r²SCAN run on orthorhombic SrCa5Sn3 in Imm2, No. 44 finished: energy above the lowest-energy combination of other phases = 37 meV per atom
a study of an altermagnet's splitting in HSE06 (with r2SCAN+U+rVV10's k-mesh correction) run on tetragonal Ni2MnF6 in P42/mnm, No. 136 finished: average altermagnetic spin splitting (HSE06) = 0.055 eV
r2SCAN+U run on monoclinic Mn2Fe3F15 in C2/c, No. 15 finished: magnetic moment = 0.4 μB/atom
HSE06 run on tetragonal Na5AuBi2 in I4/mcm, No. 140 finished: calculated bandgap = 0.0 eV
r2SCAN+U run on orthorhombic MoF4 in Cmmm, No. 65 finished: cell volume per atom = 11 Å^3/atom
HSE06 run on tetragonal LiBePO4 in I-4, No. 82 finished: calculated Eg^dir = 9.11 eV, density = 2.65 g/cm³
DD-r2SCANH with spin-orbit coupling run on Rb3ZnP2H in Cm finished: calculated bandgap = 2.9 eV
HSEsol run on Cs2PdI2Br4 in Cmmm finished: magnetic moment = 0.0 μB/atom
band alignment (HSE06, as a correction to r2SCAN+rVV10) run on monoclinic Nb4O5I10(001) in C2, No. 5, against: water finished: height of the HSE06 conduction band edge above the water reduction level at pH 7 = -0.72 eV, HSE06 driving force for water oxidation at pH 7 = 0.91 eV, limiting margin by which the HSE06 band edges straddle the water redox potentials at pH 7 = -0.72 eV
r2SCAN+rVV10 run on monoclinic K2Pb2TeSe2 in C2/c, No. 15 finished: magnetic moment = 0.0 μB/atom
HSE06 run on tetragonal CsIF in I4/mmm, No. 139 finished: calculated Eg^dir = 2.94 eV
r2SCAN+rVV10 run on triclinic Sb3AsS6 in P-1, No. 2 finished: magnetic moment = 0.0 μB/atom
r²SCAN run on Ba2Mn3FeAs4 in P42/mcm finished: density = 5.76 g/cm³, energy above the lowest-energy combination of other phases = 41 meV per atom, cohesive energy per atom = 3.86 eV atom⁻¹, total DOS at the Fermi energy = 0.34 per eV per atom
r²SCAN run on hcp Ni in P63/mmc, No. 194 finished: formation energy = 0.0 eV atom⁻¹
LDA run on rhombohedral Ba3Ho2O6 in R-3c, No. 167, compare: mixture (remark: 4f levels left out) finished: calculated LDA band gap = 3.38 eV
r2SCAN+U run on trigonal LaFeO3 in P31c, No. 159 finished: maximum on-site magnetic moment = 3.90 Bohr magnetons, μ0M = 0.00 T, magnetic energy difference ΔE = E_other − EFM (lowest-energy other order) = -141.1 meV per magnetic atom; vs observed: LaFeO3 (Pnma): saturation magnetisation 0.008294 T (weak ferromagnetism of canted antiferromagnet); LaFeO3 (orthorhombic perovskite, Pnma): ordered moment 4.6 μB (for Fe)
HSEsol run on hexagonal K3Zr2Cl9 in P63/m, No. 176 finished: calculated bandgap = 1.8 eV
HSE06 run on cubic Pb2ZnWO6 in Fm-3m, No. 225 finished: calculated Eg^dir = 3.88 eV
r2SCAN+rVV10 run on GdOBr in P4/nmm finished: calculated bandgap = 4.2 eV
r²SCAN run on K2PbBi3 in P63/mmc finished: magnetic moment = 0.0 μB/atom
HSE06 run on orthorhombic ThSeS in Pnma, No. 62 finished: calculated Eg^dir = 1.16 eV, calculated electronic band gap Eg with SOC included = 0.99 eV
HSE06 run on cubic NaBaCeBiO6 in F-43m, No. 216 finished: calculated bandgap = 3.6 eV
r2SCAN+U run on rhombohedral CrWCl6 in R-3, No. 148 finished: maximum on-site magnetic moment = 2.91 Bohr magnetons, μ0M = 0.40 T, magnetic energy difference ΔE = E_other − EFM (lowest-energy other order) = 16 meV per magnetic atom
r²SCAN run on tetragonal KBaFeO2 in P4/nmm, No. 129 finished: density = 4.28 g/cm³, energy above the lowest-energy combination of other phases = 158 meV per atom, cohesive energy per atom = 4.35 eV atom⁻¹, total DOS at the Fermi energy = 0.05 per eV per atom
HSE06 run on SrCdSi2O6 in C2/c finished: calculated Eg^dir = 5.60 eV
r2SCAN+U run on Ni2MnO4 in Cmmm finished: calculated Eg^dir = 2.29 eV
r²SCAN run on orthorhombic ScCuGa in Imm2, No. 44 finished: density = 6.01 g/cm³, energy above the lowest-energy combination of other phases = 7 meV per atom, total DOS at the Fermi energy = 0.34 per eV per atom
r2SCANh run on orthorhombic BeAl2S4 in Pnma, No. 62 finished: calculated bandgap = 3.4 eV
r²SCAN run on monoclinic Li5NiN3 in Cm, No. 8 finished: density = 2.63 g/cm³, cohesive energy per atom = 3.30 eV atom⁻¹
r2SCAN+rVV10 run on tetragonal CuZn2AlSe4 in P-42c, No. 112 finished: density = 5.10 g/cm³, energy above the lowest-energy combination of other phases = 5 meV per atom, cohesive energy per atom = 3.53 eV atom⁻¹
r2SCAN+rVV10 run on tetragonal LaSbTe in P4/nmm, No. 129 finished: magnetic moment = 0.0 μB/atom
r2SCAN+U run on monoclinic BaCo2O4 in C2, No. 5 finished: maximum on-site magnetic moment = 2.73 Bohr magnetons, μ0M = 0.00 T, magnetic energy difference ΔE = E_other − EFM (lowest-energy other order) = -273 meV per magnetic atom